First-principles data

Task: estimate the HSE result for SbIO6 in R3.
Answer: calculated least direct gap 4.18 eV

Q: What does HSE give for cristobalite-like GeSe$_{2}$ in I-42d, No. 122?
A: The calculated least direct gap is 2.74 eV.
Experimentally, GeSe2 (P21/c) has a band gap of 2.5 eV (crystalline).

Q: What does HSE give for Li(H2S)(SH) in C2/m?
A: The calculated least direct gap is 5.11 eV.

Q: What does HSE06+D3 give for hexagonal LuCl$_{3}$ in P6$_{3}$/mmc, No. 194?
A: The calculated least direct gap is 4.71 eV, the density is 3.87 g/cm³ and the energy above competing phases is 108 meV/atom.
When LuCl3 (monoclinic, C2/m) is measured, the density is 3.98 g/cm³ (298 K, X-ray density).

Q: What does HSE give for monoclinic NS$_{2}$AsF$_{6}$ in C2/m, No. 12?
A: The calculated least direct gap is 3.37 eV.

Task: estimate the HSE result for tetragonal AgLiSe in P4/nmm, No. 129.
Answer: calculated least direct gap 1.60 eV

Q: What does HSE give for monoclinic Rb$_{2}$CsI$_{6}$Br in C2/m, No. 12?
A: The calculated least direct gap is 2.58 eV.

Q: What does HSE give for tetragonal AlAgSiTe$_{4}$ in I-4, No. 82?
A: The calculated least direct gap is 2.42 eV.

Q: What does HSE give for monoclinic Sn$_{2}$SI$_{2}$ in C2/m, No. 12?
A: The calculated least direct gap is 2.41 eV.

Task: estimate the HSE result for orthorhombic SnHfO$_{4}$ in Cmmm, No. 65.
Answer: calculated least direct gap 4.15 eV, density 8.11 g/cm³ and energy above competing phases 23 meV/atom

Task: estimate the HSE result for CsIn3 in I-4m2.
Answer: calculated least direct gap 0.41 eV

Task: estimate the HSE result for rhombohedral Ca$_{5}$AsCl$_{7}$ in R-3m, No. 166.
Answer: calculated least direct gap 3.49 eV

Q: What does HSE give for TiOCl2 in Imm2?
A: The calculated least direct gap is 3.38 eV.

Q: What does r²SCAN give for monoclinic AgO in P2$_{1}$/c, No. 14?
A: The calculated least direct gap is 0.44 eV.

Task: estimate the HSE result for tetragonal Be$_{3}$ZnTe$_{4}$ in I-42m, No. 121.
Answer: calculated least direct gap 2.75 eV

Task: estimate the HSE result for BaCu2Te2 in Pnma.
Answer: calculated least direct gap 1.28 eV

Task: estimate the HSE result for cubic BiCa$_{3}$Cl$_{3}$ in Pm-3m, No. 221.
Answer: calculated least direct gap 2.64 eV

Q: What does HSE give for cubic Ag$_{3}$AsO$_{4}$ in P-43n, No. 218?
A: The calculated least direct gap is 1.45 eV, the density is 6.47 g/cm³ and the energy above competing phases is -90 meV/atom.
When it is measured, the band gap is 1.55 eV (powder, diffuse reflectance) and the density is 6.657 g/cm³.

Q: What does HSE give for trigonal ZnP$_{2}$S$_{3}$ in P3, No. 143?
A: The calculated least direct gap is 3.60 eV.

Task: estimate the HSE result for tetragonal WSBr$_{4}$ in I4, No. 79.
Answer: calculated least direct gap 2.31 eV

Task: estimate the HSE result for cubic InScCs$_{2}$F$_{6}$ in Fm-3m, No. 225.
Answer: calculated least direct gap 5.22 eV

Q: What does HSE give for orthorhombic ZnC$_{2}$H$_{5}$Cl in Pmn2$_{1}$, No. 31?
A: The calculated least direct gap is 4.99 eV.

Task: estimate the HSE result for orthorhombic Pt$_{3}$Rb$_{2}$Se$_{4}$ in Fmmm, No. 69.
Answer: calculated least direct gap 2.04 eV

Task: estimate the HSE result for K2TeSe2 in Cmc21.
Answer: calculated least direct gap 1.48 eV